[PBE0@PBE] ordered W0.5Mo0.5O3 [P4cc, tetragonal], under biaxial strain of -1.5% in the (100) plane, other dimensions fixed: computed smallest direct gap = 3.097 eV
[r2SCAN+rVV10] ZnSnGe2O4 [I4mm]: computed smallest direct gap = 1.526 eV
[B3PW91] 3C-silicon carbide [F-43m, cubic], under 2 GPa pressure: computed smallest direct gap = 6.205 eV [measured: SiC (3C, F-43m) at ambient pressure: smallest direct gap = 6.0 eV (298 K)]
[HSE06@PBE] HfSiC2 [P63mc], +1.5% uniaxial strain along [11-20]: computed smallest direct gap = 1.985 eV
[PBE0@PBE] rhombohedral molybdenum disulphide, under biaxial strain of +1.5% in the (0001) plane, other dimensions fixed: computed smallest direct gap = 2.730 eV
[PBE] ZnCd2MgO4 [P3m1, trigonal], biaxially strained by -1.5% in the (11-20) plane: computed smallest direct gap = 0.386 eV
[GFN1-xTB (tight binding)] α-silicon nitride [P31c, trigonal]: computed smallest direct gap = 4.819 eV [measured: optical gap = 5.6 eV (powder, diffuse reflectance edge)]
[HSE06@PBE] SBr [Aea2, orthorhombic]: computed smallest direct gap = 3.082 eV
[HSE06@PBE] NbSn2InO6 [P4/mmm, tetragonal]: computed smallest direct gap = 2.715 eV
[PBE0+D3(BJ)+SOC] wurtzite indium phosphide [P63mc, hexagonal]: computed smallest direct gap = 2.166 eV [measured: InP (P63mc): band gap = 1.42 eV (nanostructure, 300 K, photoluminescence)]
[LAK] Cs2Te (cesium telluride) [P63/mmc, hexagonal]: computed smallest direct gap = 2.363 eV [measured: Cs2Te (Pnma): band gap = 3.2 eV (p-type)]
[HSE06@PBE] Pb2AsTaO6 [Amm2, orthorhombic], uniaxially strained by +1% along [001]: computed smallest direct gap = 2.432 eV
[r2SCAN+rVV10] PbGe3Se4 [Pm, monoclinic], biaxially strained by +3% in the (001) plane: computed smallest direct gap = 1.192 eV
[PBEsol] TeSe [C2], C2 order with 100% unlike pairs (remark: doubtful: the gap is so narrow that the bands may be crossed or inverted): computed smallest direct gap = 0.112 eV [measured: Se0.5Te0.5 (alloy, P3121): optical gap = 0.75 eV (approximate, nominal composition, optical absorption)]
[PBE] ZnTiCSe [R3m], on the lattice of ZnTiCS: computed smallest direct gap = 0.893 eV
[HSE06] Cd2BaP2 [P-3m1, trigonal], biaxially strained by -0.8% in the (0001) plane: computed smallest direct gap = 1.236 eV [measured: unstrained Cd2BaP2 (P-3m1): band gap = 1.46 eV (powder, photoluminescence)]